formula; space group; case; method; calculated energy band gap [eV]; observed
Sr2HfGeO6; Fm-3m; on the lattice of Sr2HfSnO6; B3LYP; 5.33; -
ordered Cd₀.₅Hg₀.₅S; P4̄m2, no. 115; -; HSE06@PBE; 1.19; -
CuO₂; Fd3̄m, no. 227; at 2 GPa; PBE; 0.00; -
IMg₂P; P3m1, no. 156; -; LDA; 1.03; -
ZB InP; -; +1.6% uniaxial strain along [001]; PBE0; 1.93; unstrained InP (sphalerite, F-43m): band gap = 1.35 eV (at Γ)
Mo2S3Se; P3m1; +0.5% uniaxial strain along [1-100]; rev-vdW-DF2; 0.65; Mo2S3Se (alloy, P63/mmc): optical gap = 1.79 eV (1 layer, photoluminescence)
C₈Si₇Zr; P3m1, no. 156; -; GFN1-xTB (tight binding); 0.71; -
C₂SiTi; R3m, no. 160; +1% biaxial strain in the (0001) plane; PBEsol; 1.25; -